HSE predicts that Co₂Hf₃Si₃ in Cmcm has a calculated band gap of 0.00 eV.
GGA-PBEsol predicts that the (010) surface of PdSeI2 in P-1 (19.0 Å film) has a surface energy of 0.43 J/m2.
GGA-PBEsol predicts that the (100) surface of CaZn2GaAl in Imm2 (8.1 Å film) has a surface energy of 1.14 J/m2.
GW (G0W0 from r²SCAN) gives α-quartz germania a calculated widest gap near the Fermi level of 6.448 eV and a calculated gap between filled and empty levels of 6.448 eV. Measurements on it find a band gap of 6.6 eV (hexagonal, quartz type).
PET-MAD-S 1.6 (machine-learned potential) predicts that the neutral lanthanum vacancy (V_La) in La₂Pd₃Zn₆ in P31m (relative to the pure elements, supercell of 33 atoms) has a formation energy of 3.43 eV.
MACE-MPA-0 (machine-learned potential) gives BaSb₂ in I4₁/amd a shear modulus (Hill average) of 2.06 GPa, a Young's modulus (Hill average) of 6.09 GPa, an elastic constant C11 of 46.11 GPa, an elastic constant C12 of 38.18 GPa, an elastic constant C13 of 41.24 GPa and an elastic constant C33 of 42.41 GPa.
HISS predicts that In₃Ti in I4/mmm has a calculated band gap of 0.00 eV.
HSE03 predicts that the (11-20) surface of CoAuAgSn2 in P3m1 (6.5 Å film) has a calculated band gap of 0.00 eV.
r²SCAN gives Zn3Pd5 in Cmmm a volume of 14.3 Å³/atom.
HSEsol gives a sheet of Hf2S2SeTe in Pm (2 layers) a calculated band gap of 0.35 eV.
optPBE-vdW predicts that Sc₆SiTe₅(010) surface in C2/m (slab thickness = 18.3 Å) (remark: doubtful: it includes the strain energy of another functional's geometry) has a surface energy of 0.69 J/m2.
rVV10 gives nitrogen replacing sulfur (N_S) in SSe₅Sn₂Zr in Cm (16.7% N doping) a density of states within about 0.4 eV of the Fermi level of 0.374 states/eV per atom.
r²SCAN predicts that the neutral aluminum vacancy (V_Al) in AlBGaN₃ in P2₁ (calculated in a cell of 36 atoms) has a net spin moment of the cell of 3 μB and a largest spin moment on one atom of 0.520 μB.
r²SCAN predicts that Br₄Cl₂PdRb₂ in I4/mmm (remark: doubtful) has a hole mass (harmonic mean over directions) of 1.063 m_e.
r²SCAN predicts that the (010) surface plane of NiWO₄ (nickel(II) tungstate) in P2₁/c (slab thickness = 4.7 Å) has a largest spin moment on one atom of 1.673 μB.
HSE gives a (001) film of GaBr2 (about 10 Å thick, with I for the outermost Br) a calculated band gap of 3.50 eV.
LAK gives neutral calcium on the platinum site (Ca_Pt) in CaP₂Pt₄ in P4₂/mnm (calculated in a cell of 28 atoms) a density of states within about 0.4 eV of the Fermi level of 0.398 states/eV per atom.
BLYP gives the (110) surface of Pt3Ag5 in P4/mmm (5.9 Å film) a calculated band gap of 0.00 eV.
GGA-PBEsol gives cadmium replacing silver (Cd_Ag) (13-fold site) in Ag₂Cu₃ in P4/nmm (on 1 of 16 sublattice sites) a substitution energy of -0.25 eV.
HSE predicts that silicon replacing germanium (Si_Ge) (12-fold site) in Ge₃La in R-3m (11.1% Si doping) has a density of states within about 0.4 eV of the Fermi level of 0.345 states/eV per atom.
mBEEF predicts that cobalt replacing aluminum (Co_Al) in Rh2O3(II)-type aluminum oxide (on 1 of 16 sublattice sites) (remark: doubtful: it includes the strain energy of another functional's geometry) has a substitution energy of 4.70 eV.
r²SCAN+SOC gives Mo₂V(001) surface in P2₁/m (slab thickness = 14.9 Å) (remark: doubtful: it includes the strain energy of another functional's geometry) a surface energy of 2.99 J/m2.
PBEsol+DMFT predicts that ruthenium replacing iridium (Ru_Ir) in Al₄GaIr in Fddd (on 1 of 4 sublattice sites) has a largest lasting moment of a d shell in the paramagnet of 0.064 μB and a largest instantaneous moment of a d shell of 1.318 μB.
r²SCAN gives Ag₂GeHgS₂Te₂ in Fmm2 (remark: without LO-TO splitting) a highest zone-center phonon of 340 cm-1.
PET-OMAD-S (machine-learned potential) predicts that S₃SnZr in Pnma has a volume of 23.1 Å³/atom. In the lab, it shows a volume of 23.63 Å³/atom (295 K, diffraction).
MACE-MPA-0+D3(BJ) (machine-learned potential) gives a nanosheet of HfS₈Ti₂Zr in C2/m (1 monolayer) a cleavage energy of 0.41 J/m2.
r²SCAN gives Au₈Nb₃Ta in Immm a bulk modulus of 199 GPa.
vdW-DF gives the (110) surface of Fe5Co3PdNi in P4mm (3.8 Å film) (remark: doubtful: it includes the strain energy of another functional's geometry) a surface energy of 2.04 J/m2.
PET-OMAD-S (machine-learned potential) gives IrRh₄ in R-3m a lowest optical phonon at the zone centre (negative if imaginary) of 84.84 cm⁻¹.
r²SCAN+D3(BJ) gives Au₂Ba₂Sn(100) surface in Immm (slab thickness = 9.5 Å) (remark: doubtful) a density of states within about 0.2 eV of the Fermi level of 0.481 states/eV per atom.
PBEsol+SOC gives CoFeSnTi in F-43m a density of states within about 0.2 eV of the Fermi level of 0.571 states/eV per atom, a largest spin moment on one atom of 0.800 μB and a largest orbital moment on one atom, in size of 0.017 μB.
WC predicts that the neutral hydrogen vacancy (V_H) (6-fold site) in a sheet of ClH₂La (calculated in a cell of 72 atoms) (remark: doubtful) has an ionization potential of 4.65 eV.